Calculated properties

rev-vdW-DF2 run on AlB2N3 in #8, at 4.5 GPa finished: calculated band gap = 2.19 eV
HSE06+D3(BJ) run on S4WZr in #35 finished: calculated band gap = 0.00 eV
r2SCAN-L run on Ag7Ga2 in #164, +1% uniaxial strain along [0001] finished: calculated band gap = 0.00 eV
r2SCAN+rVV10 run on GeMg6O8 in #225, -0.8% biaxial strain in the (001) plane finished: calculated band gap = 5.19 eV
r2SCAN meta-GGA run on Ge4Ni3Pt3 in #8 finished: calculated band gap = 0.00 eV
HSE06 hybrid DFT run on N4Ru in #2 finished: calculated band gap = 0.00 eV
AM05 run on Al4CoNi3 in #47 finished: calculated band gap = 0.00 eV
HLE17 run on F3HLi4 in #221, +1.5% uniaxial strain along [111] finished: calculated band gap = 8.68 eV
r2SCAN+D3(BJ) run on demicheleite-(Br) (BiBrS) finished: calculated band gap = 2.30 eV; vs experiment: band gap = 1.95 eV (experimental value quoted from Springer Materials)
HSE06 hybrid DFT run on CdCsMg3P3 in #25 finished: calculated band gap = 1.90 eV
GW (G0W0@PBE) run on Cu2GaInO4 in P-3m1 finished: calculated band gap = 1.59 eV
DFT-LDA run on Ag2SnGeTe4 in Fmm2 finished: calculated band gap = 0.00 eV
MVS run on Al8Fe4Zr in #139, at 5 GPa finished: calculated band gap = 0.00 eV
HSE03 run on Te2W in #187, -1.5% biaxial strain in the (0001) plane finished: calculated band gap = 1.20 eV; vs experiment: Te2W (1T' monolayer, Pmn21): band gap = 0.06 eV (monolayer, film, doped, ARPES)
HSE06 hybrid DFT run on ordered Mg0.5Zn0.5O in #156 finished: calculated band gap = 3.52 eV; vs experiment: Mg0.5Zn0.5O (alloy): band gap = 4.5 eV (film, metastable solid solution)
DFT-LDA run on ordered Sc0.5In0.5N in #166, on the lattice of YScN2 finished: calculated band gap = 1.42 eV